DFT results

Na6As2S7 [R3, #146] was studied in r2SCAN (remark: without LO-TO splitting), where its highest Γ-point phonon frequency equals 433 cm^-1.
Within r2SCAN+rVV10, IrLuGe [Pnma, #62] is found to have a net transport spin polarization along the majority-spin direction of 0.0 %, a vF (rms) of 3.85 10⁵ m/s, a minimum plasma frequency over all directions of 1.99 eV, a ρ0λ of 33.6 10⁻¹⁶ Ω m², a ρ × λ (best axis) of 27.5 10⁻¹⁶ Ω m² and a (ρλ)_max (worst axis) of 44.1 10⁻¹⁶ Ω m².
PdAsSe [P213, #198] was studied in r2SCAN+rVV10, where its hyperbolic bandwidth equals 0.00 eV, its C* (CIE L*C*h) equals 3, its color coordinate L* equals 72, its CIELAB a* equals 2, its b* component in CIE L*a*b* color space equals -3 and its plasma energy (minimum over polarisation directions) equals 3.59 eV.
Within r2SCAN+U, ilmenite-type MnZnO3 is found to have a maximum local magnetic moment of 2.65 Bohr magnetons, a Js of 0.72 T and a min(E_non-FM) − EFM of 5 meV per magnetic atom.
BaCdPb3 [I4mm] was studied in r2SCAN, for the best-conducting or the mean polarisation, where its lowest plasmon resonance energy (max-conductivity or avg. polarization) equals 10.01 eV.
BiRbO2 [C2/c, #15] was studied in r2SCAN, where its r2SCAN-calculated ε_inf equals 3.70.
Within r2SCAN+D4, GaBr3 [P63/mmc, #194] is found to have an effective mass of electrons of 1.13 m0.
MgTa3C4 [Pm-3m] was studied in linear response in PBEsol, where its EPC constant λ equals 0.60.
RbNa2Ag3As2 [R-3m] was studied in r2SCAN+rVV10 with independent particles and r2SCAN+rVV10's gap, where its ε∞ (IPA) equals 11.06 and its difference in optical absorption threshold between polarizations equals 1.12 eV.
Within r2SCAN, LaCaNSe [R3m, #160] (remark: without LO-TO splitting) is found to have a highest Γ-point phonon frequency of 369 cm^-1.
Within rev-vdW-DF2, PdTh2 [I4/mcm, #140] is found to have a magnetization M of 0.00 Bohr magnetons per atom.
BiAgP2S6 [P21, #4] was studied in HSE06, where its calculated direct gap Eg^dir equals 2.39 eV. When BiAgP2S6 (P-1) is measured, the band gap is 1.7 eV (powder, 295 K, diffuse reflectance).
TiBa2O4 [Fmm2, #42] was studied in r2SCAN, where its static dielectric constant κ equals 44.3.
AuCu3-type Sn3La was studied in PBEsol, where its constant-volume pressure rise per kelvin at room temperature from DFT-PBEsol equals 3.24 MPa/K and its absolute value of the thermal pressure coefficient at room temperature (PBEsol) equals 3.24 MPa/K.
Within r2SCAN+rVV10, Th3LaC8 [C2, #5] is found to have a net transport spin polarization along the majority-spin direction of 0.0 %, a vF (rms) of 6.53 10⁵ m/s, a minimum plasma frequency over all directions of 2.69 eV, a ρ0λ of 15.1 10⁻¹⁶ Ω m², a ρ × λ (best axis) of 11.3 10⁻¹⁶ Ω m² and a (ρλ)_max (worst axis) of 44.2 10⁻¹⁶ Ω m².
Within r2SCAN+rVV10, Cs2HfB2O6 [R-3m, #166] is found to have a calculated density of 5.57 g/cm3, an energy above the lowest-energy combination of other phases of -13 meV atom⁻¹ and a cohesive energy of the solid of 6.31 eV/atom.
ZnMgGe2O6 [R3, #146] was studied in HSE06, where its calculated band gap equals 5.08 eV.
Within HSE06, hexagonal Y2O2S is found to have a magnetization M of 0.00 Bohr magnetons per atom.
Within r2SCAN, GaMgLi [Cmcm, #63] is found to have a flat-surface absorptance averaged over the solar spectrum of 31 %, a Q_LSP (−ε′/ε″) at 250 nm of 2.41, a reflectance at 250 nm of 78 % and a visible light transmission (VLT) at 10 nm film thickness of 17 %.
Within PBEsol, BeOsZr [Pnma, #62] is found to have a magnetization M of 0.00 Bohr magnetons per atom.
Na2CN2 [C2/m, #12] was studied in r2SCAN, of the electrons alone, where its refractive index anisotropy (Δn) equals 0.318 and its index of refraction (n) equals 1.630.
Within PBEsol, Ag2SrSb2 [C2/m, #12] is found to have a calculated density of 7.16 g/cm3 and a Fermi-level density of states of 0.18 per eV per atom.
Na3Cl2 [P-3m1, #164] was studied in the learned potential PET-MAD, at its own relaxed structure and not DFT's, where its equilibrium volume predicted by a machine-learned interatomic potential equals 26.06 Å3/atom, its E_f (MLIP energies, MLIP-relaxed geometries) equals -1.621 eV/atom and its MLIP energy above competing phases (MLIP-relaxed structures) equals 62 meV atom⁻¹.
AlGaP2S8 [P222, #16] was studied in r2SCAN+D4, where its formation enthalpy equals -0.57 eV/atom.